[MACE-MPA-0 (machine-learned potential)] BiSbS2O2 [Cmcm]: atomic volume = 18 Å³/atom
[DFT-LDA] Al2MgSe4 [I-42m], +1.5% isotropic strain within the (001) plane: atomic volume = 24 Å³/atom
[GGA-PBEsol] Co2NbTaSi2 [P-4m2]: atomic volume = 14 Å³/atom
[SevenNet-l3i5 (machine-learned potential)] Hf3In3Al2 [P-62m] (remark: doubtful: it relaxed to a cell whose proportions differ from the given one's by over 8%): atomic volume = 21 Å³/atom
[HSE] Hg2Be2STe3 [Pmm2]: atomic volume = 26 Å³/atom
[GGA-PBEsol] Cu2W [P6/mmm]: atomic volume = 13 Å³/atom
[GGA-PBEsol] Ga2Au2MgSr [P-3m1]: atomic volume = 21 Å³/atom
[GGA-PBEsol] IrTaSi [F-43m]: atomic volume = 17 Å³/atom; vs observed: IrTaSi (Pnma): volume = 14.64 Å³/atom (diffraction)